In$_4$Ni$_8$Ca$_3$ in No. 186 / r2SCAN+rVV10 / compression modulus: 95 GPa
NbHfSrNaO$_6$ in No. 216 / an optimally tuned hybrid (PBE-based) / tuned short-range Fock exchange fraction α: 25.2 % / spread Ω of the Wannier function used in the optimal tuning: 1.09 Å²
Ir$_7$Cr$_3$ in No. 12 / r2SCAN / lowest formation energy of an A$_B$ + B$_A$ antisite defect pair: 0.25 eV
InRhLi$_4$ in No. 11 / r2SCAN / total magnetic moment per atom: 0.00 μB per atom
CsBSe3 in P21/c / r2SCAN / atomic volume: 29.8 Å3/atom; vs measured: volume 28.56 Å³/atom (diffraction)
GaNi$_5$Fe$_2$(110) slab in No. 69 / r2SCAN / r2SCAN molecular adsorption energy of H$_2$O: -0.56 eV
Sr6VO8 in Fm-3m / r2SCAN / compression modulus: 98 GPa
ZnSr$_3$Se$_4$ in No. 215 / HSE06 / computed E$_g$ (direct): 2.57 eV
CdCa$_2$P$_2$ in No. 36 / r2SCAN / modulus of elasticity in shear: 34 GPa / Young's modulus E: 84 GPa
Ni$_{23}$Zr$_6$ in No. 225 / r2SCAN+rVV10 / compression modulus: 196 GPa
antiperovskite AlCe$_3$C / r2SCAN / density ρ: 6.15 g/cm³ / energy relative to competing phases: -17 meV/atom / cohesive energy: 4.96 eV atom⁻¹ / density of states at the Fermi energy: 0.82 per eV per atom
B2 TiOs in Pm-3m, (211) surface / r2SCAN / work function φ: 3.81 eV